Computed values

compound; space group; case; functional; result; experiment
barium zirconium titanium oxide Ba2ZrTiO6; P4/mmm; -; LAK; calculated band gap 2.37 eV; Ba2ZrTiO6 (alloy, Pm-3m): band gap = 3.3 eV (diffuse reflectance)
tin silicide SnSi3; P3m1; +3.6% uniaxial strain along [1-100], other dimensions held; PET-MAD-S 1.6 (machine-learned potential); lowest optical phonon frequency at Γ (imaginary shown as negative) 84.10 cm-1; -